Calculated properties

In the lab, unstrained KMgH3 (Pm-3m) shows a volume of 13.04 Å³/atom (diffraction). KMgH3 (Pm-3m) (-0.75% biaxial strain in the (001) plane) was studied in SevenNet-l3i5 (machine-learned potential), where its average volume per atom equals 12.9 A^3/atom.

rhombohedral LiInPI (R3m, #160) was studied in PET-OMat-S (machine-learned potential), where its average volume per atom equals 26.6 A^3/atom.

monoclinic Hf3Ti3N4O6 (Cm, #8) (under biaxial strain of +1.2% in the (001) plane) was studied in DFT (PBEsol) (remark: doubtful), where its directionally averaged hole effective mass (harmonic mean) equals 1.694 m_0.

Within vdW-DF-cx, trigonal indium scandium oxide InScO3 (P3m1, #156) (under biaxial strain of -1.2% in the (11-20) plane) is found to have a conduction-band effective mass of 0.35 m_0.